Task: estimate the PET-MAD-S 1.6 (machine-learned potential) result for Si4GeSn3 [Cm] (remark: without LO-TO splitting).
Answer: highest-frequency Γ mode without LO–TO splitting 419 cm-1

Q: What does AM05 give for CoKO$_{4}$ [I4$_{1}$/a]?
A: The volume is 16.5 A^3/atom.

Experiment gives unstrained FeNaO2 (β, Pna21) an ordered moment of 4.2 μB (for Fe, 290 K).
Task: estimate the PBEsol result for FeNaO$_{2}$ [R$\bar{3}$m] (+1.6% strain along the [0001] axis, no transverse cell relaxation).
Answer: near-Fermi-level density of states (DOS, window half-width ≈ 0.2 eV) 0.812 states/eV per atom, Fermi velocity averaged over the Fermi surface 0.501 10⁵ m/s, spin polarisation in the vicinity of the Fermi level -100 % and largest local spin magnetic moment μ$_{spin}$ 0.938 μ_B

As measured, unstrained YFe2 (Fd-3m) has a saturation moment per atom of 0.9667 μB (4.2 K, saturation magnetization).
Task: estimate the PBE result for C15 YFe2 [Fd-3m] (-1.5% biaxial strain in the (111) plane).
Answer: net magnetization 1.02 μB per atom